First-principles data

Ga<sub>3</sub>Cu<sub>3</sub>Ti<sub>2</sub>Hf (No. 38) / PET-OMat-S (machine-learned potential) / V/N: 15.2 Å^3/atom
AlInPo<sub>2</sub> (No. 140) / PET-MAD-S 1.6 (machine-learned potential) / V/N: 34.4 Å^3/atom
Ca3ZnIn4N4 (I4mm) / GAM / V/N: 18.7 Å^3/atom
GaAg<sub>3</sub>Sr (No. 107) / DFT (r2SCAN) / V/N: 22.7 Å^3/atom
BiAuPtBaSb (No. 11) / DFT (PBEsol) / V/N: 25.6 Å^3/atom
ZrSc<sub>3</sub> (No. 194) / r2SCAN+D3(BJ)-ATM / V/N: 23.9 Å^3/atom
YAgSSe (P21) / DFT (r2SCAN) / V/N: 23.2 Å^3/atom
Cs4SeSO6 (P3m1) / hybrid DFT (HSE06) / V/N: 24.8 Å^3/atom
GaZn<sub>2</sub>Cu<sub>8</sub>Ge (No. 2) / MACE-MPA-0 (machine-learned potential) / V/N: 12.9 Å^3/atom
Cs3RbSc4S8 (R3m) / hybrid DFT (HSE06) / V/N: 25.6 Å^3/atom
CaLa3Rh4Sn8 (Cm) / PET-OMat-S (machine-learned potential) / V/N: 23.7 Å^3/atom
Ga<sub>2</sub>Ca<sub>5</sub>N<sub>4</sub> (No. 64) / PET-MAD-S 1.6+D3(BJ) (machine-learned potential) / V/N: 17.3 Å^3/atom
Cu2CdGeSSe3 (Cm) / MACE-MPA-0+D3(BJ) (machine-learned potential) / V/N: 22.0 Å^3/atom
Hf2SiGeO8 (I-4m2) / SevenNet-l3i5 (machine-learned potential) / V/N: 11.4 Å^3/atom
Pt<sub>2</sub>Nb<sub>2</sub>S<sub>6</sub>TeSe (No. 8) / GFN1-xTB (tight binding) (remark: doubtful: it relaxed to a cell whose proportions differ from the given one's by over 8%) / V/N: 16.8 Å^3/atom
SrPo (Fm-3m) / DFT (PBEsol) / V/N: 38.6 Å^3/atom; vs observed: volume 39.23 Å³/atom (diffraction)
tetragonal TaAgO<sub>3</sub> / DFT (r2SCAN) / V/N: 12.2 Å^3/atom; vs observed: TaAgO3 (R3c): volume 12.10 Å³/atom (diffraction)
MoWS<sub>2</sub>Se<sub>2</sub> (No. 26) / r2SCAN+D3(BJ) / V/N: 19.4 Å^3/atom
Nb2Mo2O11 (R-3m) / HSE06+D3 / V/N: 15.5 Å^3/atom
TaLi<sub>3</sub>O<sub>4</sub> (No. 31) / DFT (PBEsol) / V/N: 11.1 Å^3/atom; vs observed: TaLi3O4 (C2/c): volume 9.43 Å³/atom (293 K, diffraction)
Nb3V3Pt2 (R32) / DFT (PBEsol) / V/N: 15.2 Å^3/atom
CrV<sub>8</sub> (No. 139) / DFT (r2SCAN) / V/N: 13.0 Å^3/atom
Ru<sub>5</sub>Cu<sub>3</sub>V (No. 44) / DFT (PBEsol) / V/N: 12.7 Å^3/atom
NiCo<sub>8</sub>Cu<sub>2</sub> (No. 12) / EAM (force field) / V/N: 11.2 Å^3/atom